With DFT-PBEsol, we obtain for Al2FeLaO6 in #146 (remark: not the ground state) a bulk modulus of 192 GPa.
Calculations on Al2NP in #26 with DFT-PBEsol yield a calculated max. energy gap near EF of 0.474 eV and a calculated ε(lowest unoccupied) − ε(highest occupied) of 0.474 eV.
With DFT-r2SCAN, we obtain for LaLi3As2 in #164 a cell volume per atom of 19 Å³ per atom.
With DFT-PBEsol, we obtain for O substituting for N in Hf3Zr3C4N2 in P-3m1 (1 in 6) a substitutional energy of -1.7 eV.
With DFT-PBEsol, we obtain for Pd(Ir) (13-fold site) in Ir3Si in #140 (1 of 24 replaced) a substitutional energy of 0.3 eV.
With HISS, we obtain for FeLiPO4 in #63 a calculated ε(lowest unoccupied) − ε(highest occupied) of 4.941 eV and a maximum local spin moment of 3.607 μB. Measurements on FeLiPO4 (olivine, Pnma) find an ordered moment of 3.93 μB (single crystal, for Fe, 10 K, single-crystal neutron diffraction).
Calculations on the (1 1 0) face of SnVS4 in #74 (film thickness 7.4 Å) with DFT-HSE06 (remark: doubtful) yield a work function Φ of 5.8 eV.
With DFT-PBEsol, we obtain for FeKAs in #129 a net magnetic moment μ of 0.1 Bohr magnetons per atom.